First-principles data

We ran r²SCAN on rocksalt LiCl (-1% biaxial strain in the (001) plane) (remark: without LO-TO splitting) and found that its top optical phonon is 216 cm⁻¹. In experiments on LiCl (Fm-3m), the highest zone-centre phonon is 201 cm⁻¹ (film, far-infrared transmission). When ordered Cd0.5Hg0.5Se0.5Te0.5 in P3m1 is calculated with GGA-PBE (remark: without LO-TO splitting), the top optical phonon is 149 cm⁻¹. We ran MACE-MPA-0 (machine-learned potential) on K3PtO2 in P42/mnm (remark: without LO-TO splitting) and found that its top optical phonon is 536 cm⁻¹. We ran GGA-PBEsol on RuSi2 in Fm-3m (on the lattice of CoSi2) (remark: without LO-TO splitting) and found that its top optical phonon is 401 cm⁻¹. When CaInAs in P63/mmc is calculated with MACE-MPA-0 (machine-learned potential) (remark: without LO-TO splitting), the top optical phonon is 194 cm⁻¹. We ran PET-OMat-S (machine-learned potential) on a free-standing 2D crystal of HfSnSe4 (remark: without LO-TO splitting) and found that its top optical phonon is 233 cm⁻¹. When rocksalt VC in Fm-3m (+1.6% biaxial strain in the (001) plane) is calculated with GFN1-xTB (tight binding) (remark: without LO-TO splitting), the top optical phonon is 463 cm⁻¹. When NbSnC2 in P-4m2 is calculated with GGA-PBEsol (remark: without LO-TO splitting), the top optical phonon is 620 cm⁻¹. We ran optB88-vdW on FeSe in P4/nmm (+3% uniaxial strain along [110]) (remark: doubtful; without LO-TO splitting) and found that its top optical phonon is 354 cm⁻¹. When Rb2SnCl6 in Fm-3m (at 1 GPa) is calculated with GGA-PBEsol (remark: without LO-TO splitting), the top optical phonon is 308 cm⁻¹. In the lab, Rb2SnCl6 (Fm-3m) shows a highest zone-centre phonon of 318 cm⁻¹ (at room temperature, by Raman spectroscopy, on small crystals). When Ga5AlP6 in C222 is calculated with r²SCAN (remark: without LO-TO splitting), the top optical phonon is 448 cm⁻¹. We ran GGA-PBE on a free-standing 2D crystal of ordered W0.5Mo0.5Te2 (remark: without LO-TO splitting) and found that its top optical phonon is 276 cm⁻¹. We ran GFN1-xTB (tight binding) on ordered Sn0.375Si0.625 in P-43m (on the lattice of Si5Ge3) (remark: without LO-TO splitting) and found that its top optical phonon is 545 cm⁻¹. When a free-standing 2D crystal of ZrS2 is calculated with MS2 (remark: without LO-TO splitting), the top optical phonon is 353 cm⁻¹. When NbW in Cmmm (at 3 GPa) is calculated with GGA-PBE (remark: without LO-TO splitting), the top optical phonon is 233 cm⁻¹. We ran vdW-DF2 on ordered In0.5Ga0.5N in P-4m2 (remark: without LO-TO splitting) and found that its top optical phonon is 535 cm⁻¹. We ran GGA-PBE on MgPb in P4/mmm (remark: without LO-TO splitting) and found that its top optical phonon is 144 cm⁻¹. When Zn3STe2 in P3m1 is calculated with PET-OMAD-S+D3(BJ) (machine-learned potential) (remark: without LO-TO splitting), the top optical phonon is 314 cm⁻¹. We ran GGA-PBEsol on KLaHf2O6 in P4/mmm (at 6 GPa) (remark: without LO-TO splitting) and found that its top optical phonon is 824 cm⁻¹. We ran r²SCAN+rVV10 on ordered In0.5Ga0.5S in P63mc (remark: without LO-TO splitting) and found that its top optical phonon is 330 cm⁻¹. We ran GGA-PBEsol on InAl5P6 in P3m1 (remark: without LO-TO splitting) and found that its top optical phonon is 468 cm⁻¹. We ran LDA on ZrTiO4 in I-4m2 (+2% biaxial strain in the (001) plane, other dimensions held) (remark: without LO-TO splitting) and found that its top optical phonon is 622 cm⁻¹. Measurements on unstrained ZrTiO4 (zirconium titanate, Zr/Ti disordered, Pbcn) find a highest zone-centre phonon of 790 cm⁻¹ (powder, Raman spectroscopy). When a free-standing 2D crystal of WS2 is calculated with PW91 (remark: without LO-TO splitting), the top optical phonon is 424 cm⁻¹. When Sn3Bi2 in P-3m1 is calculated with GGA-PBE (remark: without LO-TO splitting), the top optical phonon is 102 cm⁻¹. We ran PET-OMat-S (machine-learned potential) on PbHgSeTe in P3m1 (remark: without LO-TO splitting) and found that its top optical phonon is 135 cm⁻¹. We ran SevenNet-0 (machine-learned potential) on Ca2ScTaO6 in P4/mmm (remark: without LO-TO splitting) and found that its top optical phonon is 809 cm⁻¹. When Pt6PbSb in P4/mmm is calculated with MACE-MPA-0 (machine-learned potential) (remark: without LO-TO splitting), the top optical phonon is 141 cm⁻¹. When tetragonal PbTiO3 in P4mm is calculated with GGA-PBEsol (remark: without LO-TO splitting), the top optical phonon is 653 cm⁻¹. In experiments on it, the highest zone-centre phonon is 794 cm⁻¹ (tetragonal, single crystal, A1(LO3) mode, Raman). We ran SevenNet-l3i5+D3(BJ) (machine-learned potential) on a free-standing 2D crystal of VS2 (+3% biaxial strain in its plane) (remark: without LO-TO splitting) and found that its top optical phonon is 453 cm⁻¹. We ran GGA-PBE on Sr4AlVO8 in C2/m (remark: without LO-TO splitting) and found that its top optical phonon is 691 cm⁻¹. We ran PET-OMat-S (machine-learned potential) on CrNbN2 in R-3m (remark: without LO-TO splitting) and found that its top optical phonon is 602 cm⁻¹. We ran r²SCAN on Pb2CGe in P-4m2 (remark: without LO-TO splitting) and found that its top optical phonon is 431 cm⁻¹.